Relaxed structures from a DFT study of interstitial Au in MgF2 (P42/mnm)

They can include metastable forms and reference structures, such as a clean host or a free molecule. Learned potentials proposed many of the starting structures, and made any amorphous part.

A periodic cell (AuF52Mg26, atomic moments summing to 0.7 μB), relaxed in r2SCAN:
79
Lattice="9.2388 0 -3.0447 0 4.6194 -9.1341 4.6194 9.2388 0" pbc="T T T"
Mg 6.968 7.11 -10.578
F 10.158 8.348 -10.646
F 8.336 10.127 -10.64
Mg 11.519 11.387 -10.588
F 8.693 5.935 -10.465
F 9.787 12.554 -10.468
F 1.479 6.022 -9.161
Mg 4.812 13.823 -9.192
Mg 4.569 4.61 -9.112
Mg 9.28 4.65 -9.092
F 5.989 6.064 -9.113
F 3.227 7.846 -9.123
Mg 9.248 9.236 -9.103
Mg 4.596 9.27 -9.137
F 6.016 10.637 -9.132
F 12.48 12.428 -9.104
F 7.71 12.518 -9.07
F 7.797 7.943 -9.038
F 10.691 10.54 -9.044
F 0.897 3.729 -7.575
F 5.519 3.708 -7.612
F 8.313 5.538 -7.601
F 3.709 5.552 -7.61
Mg 2.303 6.935 -7.591
Mg 6.908 6.94 -7.586
F 5.521 8.345 -7.607
F 10.145 8.3 -7.602
F 3.695 10.085 -7.575
F 8.339 10.178 -7.606
F 12.963 10.153 -7.6
Mg 6.901 11.536 -7.591
Mg 11.555 11.553 -7.584
F 3.204 3.232 -6.086
F 7.853 3.227 -6.093
Mg 4.592 4.642 -6.104
Mg 9.233 4.634 -6.08
F 5.991 6.038 -6.101
F 10.628 6.021 -6.098
F 3.223 7.847 -6.074
F 7.832 7.822 -6.081
Mg 4.628 9.22 -6.074
Mg 9.233 9.223 -6.112
F 10.641 10.63 -6.085
F 5.979 10.655 -6.093
F 1.521 5.97 -6.027
F 8.21 10.097 -4.663
F 8.379 0.94 -4.579
Mg 2.282 2.321 -4.583
Mg 6.919 2.352 -4.592
F 10.151 3.71 -4.566
F 5.592 3.823 -4.646
F 3.733 5.544 -4.552
F 8.319 5.523 -4.558
Mg 6.896 6.898 -4.573
Mg 11.565 6.875 -4.593
F 5.523 8.318 -4.567
F 10.116 8.303 -4.585
F 0.901 3.71 -4.539
Mg 2.34 6.935 -4.547
F 5.617 1.75 -3.253
F 12.844 7.477 -3.225
F 3.231 3.199 -3.083
F 7.815 3.24 -3.052
Mg 4.643 4.585 -3.076
F 7.793 7.815 -3.083
Mg 4.632 9.248 -3.06
Mg 9.058 9.268 -3.121
F 1.415 1.412 -3.046
Mg 9.244 4.616 -3.048
F 6.019 6.006 -3.024
F 10.661 5.998 -3.048
F 3.229 7.846 -3.033
Au 6.931 0.017 -2.284
F 3.645 5.401 -1.594
F 5.63 8.368 -1.607
F 3.702 0.895 -1.524
Mg 2.34 2.346 -1.534
F 5.541 3.77 -1.495
Mg 6.957 6.917 -1.513

A periodic cell (AuF52Mg26, charge +3), relaxed in HSE06 with forces of up to 0.13 eV/Å left:
79
Lattice="9.2388 0 -3.0447 0 4.6194 -9.1341 4.6194 9.2388 0" pbc="T T T"
Mg 6.862 6.935 -10.652
F 8.28 10.208 -10.701
F 8.34 5.586 -10.628
F 10.003 8.351 -10.646
Mg 11.429 11.53 -10.606
F 10.033 12.942 -10.622
Mg 4.4 4.803 -9.296
F 1.404 6.042 -9.162
Mg 9.019 9.273 -9.194
F 7.673 12.6 -9.181
Mg 0.033 4.596 -9.087
Mg 9.29 4.74 -9.132
F 6 5.957 -9.119
F 7.737 7.851 -9.135
F 3.152 7.976 -9.13
Mg 4.582 9.323 -9.072
F 10.644 10.484 -9.076
F 6.057 10.616 -9.103
F 7.685 3.36 -8.864
F 5.097 3.689 -7.858
F 3.643 5.749 -7.693
Mg 2.203 7.082 -7.671
Mg 11.516 9.519 -7.655
F 8.381 5.584 -7.551
Mg 6.87 6.948 -7.639
F 5.452 8.302 -7.617
F 10.044 8.286 -7.623
F 8.354 10.216 -7.604
Mg 6.921 11.61 -7.63
F 0.837 3.695 -7.534
F 3.725 10.254 -7.504
Au 6.811 3.42 -7.12
F 12.336 8.107 -6.29
Mg 4.337 4.852 -6.175
F 5.952 5.959 -6.17
F 3.199 3.331 -6.097
F 1.498 6.053 -6.116
F 7.727 7.84 -6.109
Mg 4.799 9.294 -6.11
F 10.76 10.35 -6.076
F 6.146 10.658 -6.09
F 8.325 3.063 -6.033
Mg 9.458 4.748 -6.047
F 10.777 6.098 -6.013
Mg 9.046 9.23 -6.04
F 3.064 8.101 -5.92
F 5.894 3.531 -5.392
F 8.31 5.512 -4.651
Mg 2.329 2.386 -4.566
F 0.992 3.854 -4.588
Mg 6.91 6.878 -4.586
F 5.518 8.257 -4.591
F 10.047 8.314 -4.579
F 13.047 10.065 -4.568
F 3.973 10.244 -4.574
F 8.353 10.245 -4.561
Mg 7.009 2.037 -4.478
F 10.195 3.798 -4.523
F 3.79 5.558 -4.501
Mg 2.309 6.806 -4.55
Mg 11.529 7.061 -4.461
F 7.728 3.228 -3.108
F 3.24 3.347 -3.079
Mg 9.167 4.649 -3.067
F 6.035 5.926 -3.091
F 7.742 7.864 -3.073
Mg 9.173 9.215 -3.062
F 5.981 1.367 -3.029
F 1.464 1.471 -3.047
F 10.591 6.048 -3.021
Mg 4.831 9.243 -3.03
Mg 4.534 4.75 -2.858
F 12.37 7.928 -2.922
F 3.675 1.045 -1.659
Mg 2.305 2.411 -1.531
F 5.451 3.727 -1.485
Mg 6.881 6.926 -1.537
F 5.442 8.221 -1.514
F 3.726 5.727 -1.43

A periodic cell (AuF52Mg26, charge +2, net moment 1 μB), relaxed in HSE06:
79
Lattice="9.2388 0 -3.0447 0 4.6194 -9.1341 4.6194 9.2388 0" pbc="T T T"
F 8.394 5.642 -10.685
Mg 6.936 6.961 -10.701
F 10.015 8.36 -10.722
Mg 11.71 11.574 -10.733
F 10.057 12.772 -10.648
F 8.451 10.414 -10.471
Mg 9.202 4.678 -9.13
Au 4.054 5.526 -9.149
F 1.581 5.95 -9.145
F 6.113 5.995 -9.15
F 10.57 6.1 -9.118
F 3.086 7.921 -9.143
F 7.745 7.898 -9.135
Mg 9.246 9.057 -9.118
Mg 4.594 9.223 -9.146
F 6.018 10.573 -9.146
F 10.717 10.601 -9.149
Mg 9.276 11.843 -9.14
F 12.401 12.517 -9.147
F 7.548 12.552 -9.137
F 8.469 10.398 -7.81
F 5.442 3.53 -7.634
F 8.335 5.595 -7.619
Mg 6.931 6.947 -7.578
F 5.422 8.222 -7.633
F 10.094 8.312 -7.581
F 3.791 10.181 -7.614
F 13.006 10.186 -7.637
Mg 6.73 11.54 -7.576
F 5.408 12.946 -7.608
Mg 2.178 7.069 -7.541
Mg 11.715 11.584 -7.545
F 3.678 5.709 -7.19
F 3.156 3.226 -6.152
Mg 9.225 4.689 -6.11
F 6.079 5.943 -6.097
F 10.681 5.993 -6.101
F 3.075 7.982 -6.068
F 7.771 7.97 -6.13
Mg 4.619 9.195 -6.084
Mg 9.264 9.293 -6.098
F 6.049 10.55 -6.089
F 10.719 10.629 -6.106
F 7.799 3.324 -6.045
Mg 4.676 4.524 -6.01
F 8.408 1.028 -4.562
Mg 2.295 2.321 -4.593
F 0.836 3.699 -4.603
F 3.752 5.553 -4.562
F 8.367 5.669 -4.588
Mg 11.56 6.931 -4.602
Mg 6.912 6.965 -4.595
F 5.474 8.281 -4.561
F 10.124 8.278 -4.632
F 8.374 10.194 -4.615
Mg 6.942 2.327 -4.54
F 5.466 3.61 -4.511
F 10.022 3.766 -4.543
Mg 2.332 6.921 -4.548
Mg 9.219 0.052 -3.062
F 1.351 1.437 -3.087
F 3.079 3.355 -3.092
Mg 9.179 4.764 -3.067
F 6.056 5.934 -3.077
F 3.191 7.887 -3.054
F 12.43 7.922 -3.098
Mg 9.294 9.156 -3.14
Mg 4.592 9.264 -3.061
F 6.11 1.306 -3.041
F 7.763 3.372 -3.019
Mg 4.581 4.613 -3.041
F 10.696 6.023 -3.033
F 7.782 7.854 -3.016
F 3.686 1.111 -1.973
Mg 2.146 2.466 -1.633
Mg 6.731 6.924 -1.585
F 5.424 3.617 -1.515
F 3.754 5.575 -1.514
F 5.443 8.342 -1.541

A periodic cell (AuF52Mg26, charge +1), relaxed in HSE06:
79
Lattice="9.2388 0 -3.0447 0 4.6194 -9.1341 4.6194 9.2388 0" pbc="T T T"
F 8.44 5.646 -10.751
Mg 7.01 6.987 -10.696
F 10.059 8.402 -10.694
Mg 11.726 11.568 -10.743
F 10.122 12.786 -10.734
F 8.45 10.415 -10.512
F 6.56 5.897 -9.156
F 1.407 6.029 -9.164
Mg 4.577 9.198 -9.156
Mg 9.162 4.707 -9.131
Au 4.445 5.66 -9.121
F 10.465 6.166 -9.083
F 3.089 7.9 -9.139
F 7.796 7.986 -9.133
Mg 9.271 9.167 -9.118
F 5.982 10.569 -9.147
F 10.662 10.699 -9.145
Mg 9.322 12.093 -9.148
F 7.528 12.508 -9.139
F 12.404 12.506 -9.134
F 8.451 10.393 -7.755
F 5.469 8.22 -7.658
F 12.951 10.132 -7.673
Mg 11.538 6.932 -7.612
Mg 2.149 6.983 -7.586
Mg 7.007 6.964 -7.586
F 10.12 8.375 -7.58
F 3.766 10.145 -7.61
Mg 6.742 11.537 -7.579
F 5.397 12.932 -7.586
F 5.49 3.536 -7.546
F 8.399 5.601 -7.522
Mg 11.714 11.572 -7.524
F 3.384 5.532 -7.227
F 3.157 3.175 -6.116
Mg 4.58 4.585 -6.052
Mg 9.276 4.65 -6.084
F 6.018 5.99 -6.132
F 10.675 6.018 -6.086
F 3.106 7.914 -6.102
F 7.791 7.958 -6.102
Mg 4.619 9.153 -6.104
Mg 9.252 9.312 -6.088
F 6.016 10.542 -6.094
F 10.712 10.633 -6.086
F 7.854 3.275 -6.032
F 8.33 0.967 -4.572
Mg 2.267 2.313 -4.583
F 0.854 3.721 -4.622
F 5.468 3.663 -4.557
F 8.352 5.621 -4.588
Mg 6.901 6.93 -4.598
Mg 11.554 6.953 -4.602
F 5.479 8.279 -4.562
F 10.126 8.329 -4.591
F 8.336 10.191 -4.609
Mg 6.918 2.334 -4.532
F 10.082 3.769 -4.533
F 3.707 5.549 -4.543
F 1.236 1.492 -3.119
F 3.099 3.297 -3.07
Mg 9.212 4.756 -3.058
F 6.031 5.929 -3.073
F 7.789 7.799 -3.053
F 3.181 7.879 -3.069
F 12.478 7.886 -3.106
Mg 9.216 9.217 -3.094
Mg 4.567 9.26 -3.073
F 6.043 1.378 -3.01
F 7.788 3.371 -3.042
Mg 4.569 4.589 -3.046
F 10.712 6.025 -3.048
F 3.424 0.936 -1.92
Mg 2.159 2.369 -1.591
Mg 6.751 6.916 -1.579
F 5.446 8.333 -1.579
F 5.46 3.619 -1.511
F 3.736 5.557 -1.526
Mg 0.013 0.036 -0.039

A periodic cell (AuF52Mg26, net moment 1 μB), relaxed in HSE06 with forces of up to 0.13 eV/Å left:
79
Lattice="9.2388 0 -3.0447 0 4.6194 -9.1341 4.6194 9.2388 0" pbc="T T T"
F 10.255 12.98 -10.758
F 8.324 5.514 -10.661
Mg 6.964 6.969 -10.676
F 8.264 10.018 -10.742
Mg 11.581 11.527 -10.656
F 10.165 8.399 -10.627
F 8.228 12.086 -9.312
Mg 4.847 4.574 -9.208
F 6.104 6.027 -9.164
Mg 9.189 4.609 -9.114
F 10.623 6.048 -9.133
F 7.846 7.848 -9.13
F 3.2 7.862 -9.147
Mg 4.627 9.236 -9.14
Mg 9.21 9.279 -9.142
F 6.043 10.619 -9.146
F 10.64 10.639 -9.135
F 12.328 12.516 -9.08
Au 2.34 4.616 -8.406
F 5.519 3.733 -7.578
F 8.335 5.554 -7.616
Mg 6.929 6.939 -7.595
Mg 11.528 6.938 -7.596
F 5.541 8.348 -7.604
F 10.137 8.34 -7.616
F 3.723 10.126 -7.601
F 8.307 10.079 -7.575
F 12.965 10.179 -7.606
Mg 11.526 11.536 -7.595
Mg 2.346 7.116 -7.543
Mg 6.893 11.375 -7.544
F 4.053 5.931 -7.424
F 5.182 12.583 -7.448
F 3.228 3.199 -6.073
F 7.823 3.231 -6.089
Mg 9.212 4.642 -6.108
Mg 4.658 4.654 -6.054
F 10.614 6.037 -6.111
F 7.843 7.846 -6.075
Mg 4.628 9.234 -6.063
Mg 9.249 9.217 -6.081
F 10.602 10.653 -6.1
F 6.141 5.975 -6.033
F 3.172 7.945 -5.999
F 6.066 10.545 -6
F 10.209 3.814 -4.655
F 12.842 10.101 -4.662
Mg 6.902 2.32 -4.589
F 0.896 3.704 -4.57
F 3.698 5.538 -4.558
F 8.357 5.542 -4.555
Mg 6.963 6.934 -4.55
Mg 11.517 6.891 -4.58
F 5.521 8.297 -4.562
F 10.144 8.315 -4.575
F 8.349 10.156 -4.563
Mg 2.316 2.314 -4.543
F 5.519 3.712 -4.549
F 6.04 1.412 -3.053
F 3.235 3.226 -3.056
F 7.855 3.194 -3.094
Mg 9.268 4.577 -3.082
F 6.01 6.022 -3.06
F 12.414 7.807 -3.092
Mg 4.615 9.22 -3.068
Mg 9.255 9.251 -3.069
Mg 13.669 9.261 -3.12
F 1.412 1.383 -3.037
Mg 4.618 4.632 -3.043
F 10.647 5.996 -3.031
F 3.209 7.82 -3.043
F 7.845 7.855 -3.036
Mg 2.306 2.353 -1.552
Mg 6.95 6.873 -1.556
F 3.774 0.944 -1.537
F 5.534 3.715 -1.525
F 3.708 5.521 -1.52
F 5.495 8.3 -1.539
F 1.03 1.749 -0.176

A periodic cell (AuF52Mg26, charge -1), relaxed in HSE06:
79
Lattice="9.2388 0 -3.0447 0 4.6194 -9.1341 4.6194 9.2388 0" pbc="T T T"
Au 7.701 5.245 -10.828
F 10.167 8.215 -10.658
F 8.649 10.212 -10.686
Mg 11.612 11.451 -10.663
F 10.132 12.794 -10.665
Mg 6.841 7.541 -10.476
F 6.561 9.363 -9.965
Mg 4.651 4.563 -9.157
F 1.518 5.887 -9.199
Mg 4.688 9.257 -9.174
Mg 4.938 13.536 -9.209
F 10.652 6.012 -9.074
F 3.212 7.803 -9.079
Mg 9.34 9.19 -9.116
F 10.728 10.558 -9.105
F 12.611 12.235 -9.084
F 7.893 12.339 -9.146
Mg 9.321 4.554 -9.045
F 5.885 6.127 -9.019
F 8.063 7.711 -8.942
F 5.652 11.144 -8.924
F 5.611 3.655 -7.653
F 3.704 5.394 -7.602
Mg 2.318 6.813 -7.621
Mg 6.979 6.834 -7.568
F 5.623 8.331 -7.622
F 10.258 8.315 -7.575
F 3.686 10.003 -7.606
F 12.99 10.025 -7.613
F 8.351 10.083 -7.623
Mg 6.988 11.526 -7.576
Mg 11.617 11.455 -7.588
F 1.18 3.843 -7.455
F 8.335 5.388 -7.518
F 3.325 3.081 -6.052
F 7.9 3.103 -6.055
Mg 4.676 4.524 -6.118
Mg 9.297 4.507 -6.057
F 6.041 5.949 -6.078
F 10.693 5.923 -6.12
F 3.275 7.74 -6.114
F 7.896 7.736 -6.074
Mg 4.649 9.155 -6.12
Mg 9.271 9.167 -6.089
F 6.018 10.591 -6.109
F 10.665 10.571 -6.104
Mg 2.307 2.183 -4.589
F 5.574 3.638 -4.62
F 3.731 5.454 -4.632
F 8.411 5.461 -4.577
Mg 6.97 6.83 -4.559
Mg 11.594 6.836 -4.611
Mg 2.369 6.88 -4.575
F 5.584 8.249 -4.614
F 10.168 8.199 -4.594
F 8.253 9.97 -4.604
F 13.042 10.02 -4.619
Mg 6.994 2.186 -4.533
F 0.939 3.61 -4.537
F 10.191 3.602 -4.546
F 5.841 1.305 -3.299
F 3.098 3.201 -3.161
F 7.76 3.339 -3.051
Mg 4.578 4.503 -3.132
Mg 9.334 4.558 -3.054
F 6.029 5.875 -3.114
F 10.748 5.91 -3.091
F 12.574 7.627 -3.127
F 3.289 7.739 -3.067
Mg 9.212 9.097 -3.076
Mg 4.688 9.15 -3.082
F 1.445 1.314 -3.046
F 7.869 7.672 -3.041
F 5.02 3.268 -1.704
F 5.681 8.201 -1.693
F 3.725 0.784 -1.552
F 3.761 5.454 -1.597
Mg 2.428 2.264 -1.539
Mg 6.943 6.647 -1.478

A periodic cell (AuF52Mg26, charge +3), relaxed in DD-RSH-CAM with forces of up to 0.52 eV/Å left:
79
Lattice="9.2388 0 -3.0447 0 4.6194 -9.1341 4.6194 9.2388 0" pbc="T T T"
Mg 6.856 6.936 -10.652
F 10.004 8.358 -10.653
F 8.256 10.168 -10.696
F 8.335 5.566 -10.623
Mg 11.424 11.521 -10.607
F 10.038 12.959 -10.624
Mg 4.399 4.793 -9.293
F 1.386 6.062 -9.168
F 10.725 6.085 -9.15
Mg 9.023 9.259 -9.193
F 7.704 12.559 -9.177
Mg 0.026 4.593 -9.089
Mg 9.304 4.752 -9.13
F 5.973 6.001 -9.124
F 7.74 7.836 -9.137
F 3.156 7.95 -9.126
Mg 4.58 9.319 -9.064
F 10.656 10.461 -9.072
F 6.03 10.647 -9.102
F 7.676 3.375 -8.838
F 5.141 3.775 -7.842
F 3.608 5.726 -7.687
Mg 2.185 7.071 -7.682
Mg 11.522 9.496 -7.657
F 8.373 5.566 -7.551
Mg 6.863 6.959 -7.639
F 5.472 8.34 -7.603
F 10.054 8.309 -7.616
F 8.332 10.181 -7.604
Mg 6.919 11.611 -7.631
F 0.861 3.736 -7.542
F 3.719 10.234 -7.503
Au 6.831 3.445 -7.133
F 12.339 8.101 -6.316
Mg 4.333 4.853 -6.183
F 5.943 5.967 -6.177
F 8.333 3.08 -6.082
F 3.214 3.323 -6.103
F 7.739 7.817 -6.106
Mg 4.805 9.312 -6.1
F 10.779 10.341 -6.093
F 6.13 10.696 -6.087
Mg 9.466 4.75 -6.049
F 10.771 6.112 -6.019
Mg 9.053 9.219 -6.041
F 3.06 8.099 -5.896
F 5.936 3.516 -5.435
Mg 2.341 2.395 -4.567
F 1.013 3.883 -4.589
F 8.313 5.499 -4.647
Mg 6.912 6.879 -4.58
F 5.556 8.289 -4.591
F 10.052 8.326 -4.569
F 13.043 10.05 -4.572
F 3.967 10.2 -4.568
F 8.339 10.216 -4.57
Mg 7.004 2.009 -4.476
F 10.2 3.813 -4.528
F 3.775 5.534 -4.51
Mg 2.321 6.809 -4.549
Mg 11.498 7.038 -4.442
F 1.465 1.489 -3.054
F 7.737 3.188 -3.114
F 3.241 3.342 -3.066
Mg 9.161 4.637 -3.066
F 6.002 5.963 -3.084
F 7.76 7.833 -3.068
Mg 9.165 9.216 -3.062
F 5.978 1.368 -3.029
F 10.573 6.055 -3.006
Mg 4.839 9.251 -3.034
F 12.374 7.896 -2.931
Mg 4.516 4.765 -2.847
F 3.656 1.014 -1.647
Mg 2.301 2.408 -1.532
F 5.449 3.759 -1.487
Mg 6.884 6.925 -1.53
F 5.479 8.263 -1.517
F 3.694 5.699 -1.421

A periodic cell (AuF52Mg26, charge +2, net moment 1 μB), relaxed in DD-RSH-CAM with forces of up to 0.46 eV/Å left:
79
Lattice="9.2388 0 -3.0447 0 4.6194 -9.1341 4.6194 9.2388 0" pbc="T T T"
F 8.363 5.608 -10.681
Mg 6.939 6.968 -10.7
F 10.042 8.38 -10.712
Mg 11.706 11.56 -10.733
F 10.038 12.744 -10.632
F 8.456 10.405 -10.458
Mg 9.2 4.679 -9.129
Au 4.051 5.482 -9.139
F 1.583 5.973 -9.144
F 6.057 6.101 -9.149
F 10.563 6.12 -9.116
F 3.139 7.865 -9.141
F 7.777 7.873 -9.137
Mg 9.242 9.048 -9.12
Mg 4.6 9.236 -9.147
F 5.992 10.622 -9.146
F 10.713 10.617 -9.15
Mg 9.271 11.8 -9.14
F 7.577 12.528 -9.141
F 12.417 12.484 -9.147
F 8.471 10.393 -7.84
F 5.424 3.499 -7.648
F 0.807 3.742 -7.612
F 8.313 5.572 -7.623
Mg 6.934 6.955 -7.58
F 5.459 8.279 -7.627
F 10.101 8.34 -7.586
F 3.767 10.155 -7.618
F 12.995 10.166 -7.628
Mg 6.724 11.562 -7.579
Mg 2.182 7.07 -7.529
Mg 11.714 11.57 -7.542
F 3.67 5.684 -7.21
F 3.156 3.208 -6.145
F 7.814 3.295 -6.054
Mg 9.216 4.696 -6.112
F 6.062 5.971 -6.103
F 10.658 6.027 -6.099
F 3.101 7.95 -6.065
F 7.797 7.934 -6.127
Mg 4.617 9.207 -6.082
Mg 9.285 9.274 -6.085
F 6.022 10.595 -6.097
F 10.713 10.641 -6.099
Mg 4.655 4.539 -6.006
F 8.385 0.997 -4.559
Mg 2.288 2.323 -4.596
F 0.846 3.733 -4.599
F 10.052 3.788 -4.561
F 3.734 5.533 -4.553
F 8.343 5.63 -4.574
Mg 11.562 6.929 -4.6
Mg 6.907 6.959 -4.596
F 5.49 8.311 -4.567
F 10.142 8.301 -4.608
F 8.361 10.169 -4.631
Mg 6.942 2.329 -4.541
F 5.49 3.651 -4.525
Mg 2.33 6.921 -4.545
Mg 9.209 0.053 -3.061
F 1.343 1.458 -3.088
F 3.107 3.318 -3.094
Mg 9.202 4.744 -3.077
F 6.029 5.977 -3.067
F 3.201 7.865 -3.052
F 12.444 7.892 -3.088
Mg 9.274 9.168 -3.145
Mg 4.594 9.264 -3.06
F 6.085 1.344 -3.038
F 7.792 3.339 -3.02
Mg 4.582 4.617 -3.044
F 10.689 6.034 -3.04
F 7.781 7.835 -3.025
F 3.673 1.076 -1.954
Mg 2.15 2.468 -1.644
Mg 6.727 6.943 -1.584
F 5.456 3.67 -1.52
F 3.73 5.544 -1.518
F 5.454 8.368 -1.538

A periodic cell (AuF52Mg26, net moment 1 μB), relaxed in DD-RSH-CAM with forces of up to 0.11 eV/Å left:
79
Lattice="9.2388 0 -3.0447 0 4.6194 -9.1341 4.6194 9.2388 0" pbc="T T T"
F 10.253 12.984 -10.757
F 8.324 5.502 -10.668
Mg 6.959 6.966 -10.676
F 8.284 10.014 -10.739
Mg 11.578 11.523 -10.66
F 10.166 8.401 -10.631
F 8.207 12.09 -9.348
Mg 4.857 4.573 -9.22
F 6.11 6.025 -9.163
Mg 9.18 4.604 -9.109
F 10.623 6.071 -9.12
F 7.838 7.843 -9.133
F 3.193 7.859 -9.139
Mg 4.626 9.235 -9.14
Mg 9.215 9.272 -9.143
F 6.05 10.62 -9.139
F 10.644 10.641 -9.136
F 12.322 12.496 -9.081
Au 2.341 4.615 -8.4
F 5.518 3.747 -7.59
F 8.332 5.54 -7.612
Mg 6.931 6.94 -7.596
Mg 11.531 6.939 -7.59
F 10.135 8.347 -7.611
F 5.535 8.356 -7.602
F 3.726 10.118 -7.6
F 8.312 10.074 -7.58
F 12.963 10.166 -7.604
Mg 11.526 11.535 -7.596
Mg 2.348 7.13 -7.531
Mg 6.894 11.358 -7.535
F 4.038 5.913 -7.385
F 5.19 12.605 -7.415
F 3.228 3.176 -6.064
F 7.812 3.229 -6.091
Mg 9.214 4.644 -6.105
F 10.623 6.044 -6.105
F 7.84 7.843 -6.079
Mg 4.627 9.235 -6.057
Mg 9.249 9.22 -6.083
F 10.611 10.66 -6.1
Mg 4.668 4.66 -6.05
F 6.141 5.997 -6.034
F 3.173 7.942 -5.997
F 6.065 10.55 -6.003
F 10.187 3.818 -4.651
F 12.848 10.101 -4.658
Mg 6.903 2.324 -4.589
F 0.887 3.712 -4.564
F 3.712 5.534 -4.551
F 8.355 5.535 -4.558
Mg 6.96 6.935 -4.556
Mg 11.521 6.896 -4.58
F 5.518 8.311 -4.56
F 10.14 8.324 -4.579
F 8.355 10.146 -4.564
Mg 2.316 2.313 -4.545
F 5.52 3.723 -4.549
F 6.049 1.415 -3.058
F 3.225 3.224 -3.055
F 7.846 3.189 -3.087
Mg 9.263 4.581 -3.081
F 6.024 6.019 -3.061
F 12.407 7.808 -3.09
Mg 4.615 9.224 -3.067
Mg 9.254 9.247 -3.073
Mg 13.655 9.262 -3.129
F 1.415 1.4 -3.044
Mg 4.619 4.63 -3.042
F 10.656 5.999 -3.038
F 3.202 7.818 -3.042
F 7.843 7.837 -3.047
Mg 2.298 2.366 -1.557
Mg 6.957 6.861 -1.562
F 3.788 0.937 -1.549
F 5.529 3.721 -1.523
F 3.716 5.513 -1.52
F 5.478 8.305 -1.548
F 1.057 1.739 -0.206

A periodic cell (AuF52Mg26, charge -1), relaxed in DD-RSH-CAM with forces of up to 0.12 eV/Å left:
79
Lattice="9.2388 0 -3.0447 0 4.6194 -9.1341 4.6194 9.2388 0" pbc="T T T"
Au 7.71 5.27 -10.812
F 10.173 8.223 -10.657
F 8.63 10.175 -10.682
Mg 11.613 11.441 -10.662
F 10.141 12.811 -10.665
Mg 6.853 7.591 -10.471
F 6.525 9.382 -9.981
Mg 4.648 4.566 -9.153
F 1.539 5.879 -9.195
Mg 4.689 9.262 -9.176
Mg 4.942 13.535 -9.209
F 10.686 6.001 -9.077
F 3.208 7.787 -9.095
Mg 9.345 9.194 -9.111
F 10.73 10.558 -9.11
F 12.583 12.238 -9.079
F 7.892 12.337 -9.145
Mg 9.342 4.548 -9.031
F 5.9 6.123 -9.002
F 8.029 7.757 -8.931
F 5.685 11.143 -8.914
F 5.593 3.654 -7.648
F 3.718 5.397 -7.599
Mg 2.332 6.82 -7.622
Mg 6.979 6.839 -7.566
F 5.601 8.337 -7.621
F 10.239 8.303 -7.58
F 3.701 10.008 -7.608
F 12.999 10.024 -7.617
F 8.371 10.091 -7.615
Mg 6.992 11.537 -7.569
Mg 11.615 11.453 -7.592
F 1.154 3.825 -7.452
F 8.365 5.405 -7.516
F 7.884 3.108 -6.062
Mg 4.673 4.529 -6.116
Mg 9.293 4.511 -6.056
F 6.054 5.948 -6.078
F 10.705 5.923 -6.112
F 3.264 7.745 -6.108
F 7.882 7.734 -6.073
Mg 4.654 9.158 -6.118
Mg 9.272 9.161 -6.089
F 6.033 10.592 -6.102
F 10.675 10.566 -6.12
F 3.305 3.095 -6.049
Mg 2.314 2.18 -4.586
Mg 6.982 2.189 -4.551
F 5.551 3.64 -4.622
F 3.738 5.449 -4.624
F 8.416 5.454 -4.577
Mg 6.968 6.828 -4.558
Mg 11.596 6.832 -4.606
Mg 2.37 6.875 -4.572
F 5.573 8.249 -4.611
F 10.155 8.188 -4.602
F 8.266 9.969 -4.612
F 13.046 10.022 -4.642
F 0.938 3.609 -4.526
F 10.185 3.608 -4.547
F 5.861 1.265 -3.341
F 3.104 3.172 -3.151
F 1.456 1.306 -3.053
F 7.751 3.339 -3.054
Mg 4.57 4.501 -3.131
Mg 9.331 4.56 -3.054
F 6.031 5.885 -3.118
F 10.741 5.916 -3.083
F 12.563 7.615 -3.121
F 3.275 7.733 -3.069
Mg 4.684 9.147 -3.084
Mg 9.21 9.093 -3.085
F 7.86 7.668 -3.043
F 5.043 3.279 -1.726
F 5.659 8.199 -1.684
F 3.744 0.783 -1.556
F 3.762 5.445 -1.591
Mg 2.418 2.247 -1.54
Mg 6.935 6.645 -1.474

A periodic cell (AuF52Mg26, charge +1), relaxed in HSE06:
79
Lattice="9.2388 0 -3.0447 0 4.6194 -9.1341 4.6194 9.2388 0" pbc="T T T"
F 8.425 5.643 -10.744
Mg 6.995 6.982 -10.688
F 10.058 8.395 -10.711
Mg 11.721 11.573 -10.736
F 10.101 12.761 -10.705
F 8.466 10.433 -10.489
F 1.411 6.032 -9.162
Mg 4.577 9.197 -9.154
Mg 9.165 4.715 -9.131
Au 4.388 5.603 -9.144
F 6.525 5.914 -9.145
F 10.464 6.181 -9.091
F 3.085 7.912 -9.145
F 7.796 7.988 -9.13
Mg 9.302 9.128 -9.118
F 5.991 10.562 -9.146
F 10.695 10.667 -9.147
Mg 9.281 11.984 -9.137
F 7.511 12.515 -9.141
F 12.414 12.51 -9.135
F 8.477 10.426 -7.796
F 12.961 10.146 -7.667
F 5.48 3.524 -7.571
Mg 2.166 6.99 -7.591
Mg 6.996 6.962 -7.586
F 5.458 8.219 -7.65
F 10.119 8.366 -7.562
F 3.779 10.159 -7.614
Mg 6.731 11.544 -7.579
F 5.396 12.942 -7.585
F 8.395 5.603 -7.53
Mg 11.715 11.582 -7.532
F 3.417 5.567 -7.193
F 3.161 3.173 -6.123
Mg 4.599 4.571 -6.056
Mg 9.274 4.655 -6.089
F 6.03 5.982 -6.127
F 10.679 6.016 -6.089
F 3.089 7.941 -6.098
F 7.788 7.965 -6.107
Mg 4.615 9.166 -6.101
Mg 9.26 9.308 -6.077
F 6.025 10.544 -6.093
F 10.712 10.636 -6.09
F 7.845 3.286 -6.033
F 8.33 0.973 -4.571
Mg 2.275 2.313 -4.579
F 0.86 3.726 -4.626
F 5.467 3.653 -4.554
F 8.355 5.629 -4.589
Mg 2.31 6.927 -4.569
Mg 6.902 6.935 -4.6
Mg 11.559 6.949 -4.601
F 5.477 8.28 -4.564
F 10.13 8.322 -4.587
F 8.343 10.189 -4.61
Mg 6.919 2.334 -4.531
F 10.076 3.771 -4.538
F 3.718 5.55 -4.543
Mg 9.248 0.043 -3.082
F 1.231 1.501 -3.119
F 3.097 3.308 -3.07
Mg 9.21 4.756 -3.063
F 6.039 5.926 -3.074
F 3.185 7.879 -3.069
F 12.472 7.894 -3.102
Mg 9.229 9.199 -3.086
Mg 4.567 9.266 -3.072
F 6.046 1.366 -3.008
F 7.782 3.373 -3.035
Mg 4.573 4.591 -3.046
F 10.711 6.027 -3.047
F 7.79 7.793 -3.047
F 3.421 0.948 -1.957
Mg 2.158 2.38 -1.593
Mg 6.739 6.921 -1.58
F 5.438 8.335 -1.58
F 5.455 3.62 -1.513
F 3.745 5.564 -1.526
